Simulation summary

V-Sn compound VSn in P213, cubic / DFT-LDA / cell volume per atom 16.9 A^3/atom
Ti-Rh compound Ti3Rh in Pm-3n, cubic / PET-OMAD-S (machine-learned potential) / cell volume per atom 15.2 A^3/atom
Zn2Sn2S3Se in Cm, monoclinic / DFT (r2SCAN) / cell volume per atom 24.7 A^3/atom
Co2Si in Fm-3m, -2% biaxial strain in the (001) plane / DFT (r2SCAN) / cell volume per atom 11.7 A^3/atom [experiment: unstrained Co2Si (Pnma): volume 10.89 Å³/atom (diffraction)]
Ta-V-Co-Mo compound Ta2VCo2Mo in C2/m, monoclinic / DFT (r2SCAN) / cell volume per atom 14.1 A^3/atom
lithium iridium germanide (LiIr2Ge2) in I4/mmm, tetragonal / MACE-MPA-0 (machine-learned potential) / cell volume per atom 17.4 A^3/atom
Fe in Fm-3m, cubic / vdW-DF2 (remark: doubtful) / cell volume per atom 10.9 A^3/atom [experiment: volume 11.58 Å³/atom (diffraction)]
BaSr3Bi2In2S10 in Cm, monoclinic / DFT (r2SCAN) / cell volume per atom 26.0 A^3/atom